First-principles data

With BEEF-vdW, we obtain for CoCu4Nb (No. 216) (+1.5% biaxial strain in the (001) plane) a volume of 13.1 Å³/atom.

Calculations on Ni2Cu3Pt3Al2 (Pm) (on the lattice of Ni2Cu3Ag3Al2) with r2SCAN yield a density of states within about 0.2 eV of the Fermi level of 0.513 states/eV per atom, a spin polarisation near the Fermi level of -23.99 % and a largest spin moment on one atom of 0.910 μB.

With HISS, we obtain for C4CoMgN4Se4 (No. 82) an electron effective mass of 1.25 m_e.

With PET-OMat-S (machine-learned potential), we obtain for NbTa3W2 (No. 65) a bulk modulus of 213 GPa.

Calculations on Sr2Te3 (No. 2) with HISS yield an electron effective mass of 0.22 m_e.

Calculations on Br2HTl (No. 140) (+3% shear strain between [110] and [001]) with PET-OMat-S (machine-learned potential) yield an energy relative to the unstrained cell of 0.400 meV/atom and a shear stress of 0.141 GPa.

Calculations on HfNiAgAl (F-43m) with SevenNet-0 (machine-learned potential) yield a volume of 16.3 Å³/atom.

Calculations on BPt6V2 (No. 225) with OFR2 yield a volume of 14.3 Å³/atom.

With PBEsol, we obtain for C4MoV3 (No. 123) (on the lattice of V3CrC4) an elastic constant C33 of 917.6 GPa, an elastic constant C44 of 197.3 GPa, a Poisson's ratio (Hill average) of 0.254, a longitudinal speed of sound in a polycrystal of 10.37 km/s, a transverse speed of sound in a polycrystal of 5.954 km/s and an elastic Debye temperature of 961.7 K.

With PBEsol, we obtain for Li2SnGeS4 (Cm) (-1% biaxial strain in the (100) plane) a hole mass (harmonic mean over directions) of 0.709 m_e, an energy relative to the unstrained cell of 1.158 meV/atom and a mean in-plane stress, positive in tension of -0.850 GPa.

With HSE06, we obtain for AcBiCd2O6 (No. 146) (-3.6% biaxial strain in the (0001) plane, other dimensions held) a calculated smallest direct gap of 2.629 eV, a hole mass (harmonic mean over directions) of 2.496 m_e, an energy relative to the unstrained cell of 44.53 meV/atom and a mean in-plane stress, positive in tension of -13.70 GPa.

Calculations on CoPd5 (No. 187) (+0.8% biaxial strain in the (0001) plane) with r²SCAN+rVV10 yield a volume of 14.4 Å³/atom.

Calculations on RhTeZn (No. 216) (+1.2% biaxial strain in the (110) plane) with PBEsol yield a volume of 19.0 Å³/atom.

With r2SCAN, we obtain for Al3Ga5PSb7 (No. 25) a lattice constant a of 4.291 Å, a lattice constant b of 8.598 Å, a lattice constant c of 12.10 Å, a density of 4.884 g/cm³ and a mean distance to the nearest neighbour of 2.589 Å.

Experiment gives SY (Fm-3m) a volume of 20.65 Å³/atom (diffraction). With PET-OMat-S (machine-learned potential), we obtain for SY (No. 194) (started as wurtzite) a volume of 25.8 Å³/atom.

Calculations on Br6OsTl (No. 166) (+1.5% uniaxial strain along [11-20], other dimensions held) with r2SCAN yield a hole mass (harmonic mean over directions) of 1.466 m_e and a largest spin moment on one atom of 1.996 μB.